When titanium(IV) selenide in P2₁/m is calculated with PBEsol, the lattice constant a is 6.037 Å, the lattice constant b is 3.535 Å, the lattice constant c is 6.281 Å, the density is 5.293 g/cm³, the mean distance to the nearest neighbour is 2.530 Å and the mean distance from Ti to its 7 nearest neighbours is 2.691 Å. Experiment gives TiSe2 (hexagonal, P-3m1) a density of 5.26 g/cm³.
We ran HSE06 on Cd₃MgTe₄ in P3m1 (-1% uniaxial strain along [1-100]) and found that its lattice constant a is 4.594 Å, its lattice constant c is 15.15 Å, its density is 5.194 g/cm³, its mean distance to the nearest neighbour is 2.820 Å, its shortest distance from Cd to its first shell of neighbours is 2.829 Å and its longest distance from Cd to its first shell of neighbours is 2.845 Å.
We ran r2SCAN on GaInNAs in Pmc2₁ and found that its lattice constant a is 3.815 Å, its lattice constant b is 6.543 Å, its lattice constant c is 5.985 Å, its density is 6.079 g/cm³ and its mean distance to the nearest neighbour is 2.144 Å.
We ran r2SCAN on C54 titanium digermanide in Fddd and found that its lattice constant a is 5.045 Å, its lattice constant b is 8.626 Å, its lattice constant c is 8.732 Å, its density is 6.752 g/cm³, its mean distance to the nearest neighbour is 2.616 Å and its shortest distance from Ti to its first shell of neighbours is 2.616 Å. When it is measured, a = 8.618, b = 5.037, c = 8.796 Å (powder XRD, on the paper's own axes) and the density is 6.69 g/cm³ (TiSi2 type, X-ray).
We ran PBEsol on GaAlIn₂Se₄ in P1 (-1.6% biaxial strain in the (001) plane) and found that its lattice constant a is 6.067 Å, its lattice constant b is 6.179 Å, its lattice constant c is 6.897 Å, its density is 5.265 g/cm³, its mean distance to the nearest neighbour is 2.560 Å and its shortest distance from Ga to its first shell of neighbours is 2.409 Å.
When palladium diantimonide in Pnnm is calculated with r2SCAN, the lattice constant a is 5.372 Å, the lattice constant b is 6.578 Å, the lattice constant c is 4.066 Å, the density is 8.089 g/cm³ and the mean distance to the nearest neighbour is 2.665 Å. Experiment gives PdSb2 (pyrite, Pa-3) a density of 8.625 g/cm³ (298 K).
When GaIn₄PAs₄ in Imm2 (-2.4% uniaxial strain along [010]) is calculated with r2SCAN, the lattice constant a is 4.220 Å, the lattice constant b is 4.126 Å, the lattice constant c is 30.33 Å, the density is 5.406 g/cm³, the mean distance to the nearest neighbour is 2.560 Å and the shortest distance from In to its first shell of neighbours is 2.557 Å.
When Sc3RuAg2 in P4/mmm is calculated with r2SCAN, the lattice constant a is 3.286 Å, the lattice constant c is 10.37 Å, the density is 6.700 g/cm³, the mean distance to the nearest neighbour is 2.863 Å, the shortest distance from Ag to its first shell of neighbours is 2.950 Å and the longest distance from Ag to its first shell of neighbours is 3.636 Å.
When hcp Fe in P63/mmc is calculated with r2SCAN, the lattice constant a is 2.434 Å, the lattice constant c is 3.845 Å, the density is 9.402 g/cm³, the mean distance to the nearest neighbour is 2.381 Å, the shortest distance from Fe to its first shell of neighbours is 2.381 Å and the longest distance from Fe to its first shell of neighbours is 2.434 Å. In the lab, Fe (α, Im-3m) shows a density of 7.87 g/cm³.
When AuK₄Cl₃ in Pm3̄m is calculated with HSE06, the lattice constant a is 6.479 Å, the density is 2.807 g/cm³, the mean distance to the nearest neighbour is 3.239 Å and the mean distance from K to its 6 nearest neighbours is 3.239 Å.
When Ru2RhNiAl4 in Pmm2 (-1% uniaxial strain along [100]) is calculated with r2SCAN, the lattice constant a is 2.979 Å, the lattice constant b is 4.145 Å, the lattice constant c is 8.319 Å, the density is 7.625 g/cm³, the mean distance to the nearest neighbour is 2.519 Å and the shortest distance from Rh to its first shell of neighbours is 2.500 Å.
We ran HSE06 on Ga₂Ag₂S₃Te in C2 and found that its lattice constant a is 12.18 Å, its lattice constant b is 5.832 Å, its lattice constant c is 6.050 Å, its density is 5.047 g/cm³, its mean distance to the nearest neighbour is 2.404 Å and its β of the conventional cell is 117.6 °.
We ran HSE06 on ZnO in P63mc (+1% biaxial strain in the (11-20) plane) and found that its lattice constant a is 3.251 Å, its lattice constant c is 26.61 Å, its density is 5.607 g/cm³, its mean distance to the nearest neighbour is 1.984 Å, its shortest distance from Zn to its first shell of neighbours is 1.983 Å and its longest distance from Zn to its first shell of neighbours is 1.990 Å. Experimentally, unstrained ZnO (zincite, P63mc) has a density of 5.68 g/cm³ (specific gravity).
We ran HSE06 on Mg2C3 in C2/m (+1.2% uniaxial strain along [001]) and found that its lattice constant a is 4.762 Å, its lattice constant b is 4.656 Å, its lattice constant c is 5.069 Å, its density is 2.589 g/cm³, its mean distance to the nearest neighbour is 1.687 Å and its shortest distance from C to its first shell of neighbours is 1.319 Å. As measured, Mg2C3 (C2/m) has a = 4.831, b = 4.7 Å (synchrotron powder X-ray diffraction, on the paper's own axes). As measured, unstrained Mg2C3 (β, monoclinic, C2/m) has a density of 2.58 g/cm³.
When Al₂InZn₂ in I4/mmm is calculated with r2SCAN, the lattice constant a is 3.982 Å, the lattice constant c is 11.55 Å, the density is 5.432 g/cm³ and the mean distance to the nearest neighbour is 2.623 Å.
We ran PBEsol on BiIn₆SbTe₄ in C2/m and found that its lattice constant a is 22.64 Å, its lattice constant b is 4.309 Å, its lattice constant c is 7.533 Å, its density is 7.320 g/cm³, its mean distance to the nearest neighbour is 3.035 Å and its β of the conventional cell is 109.2 °.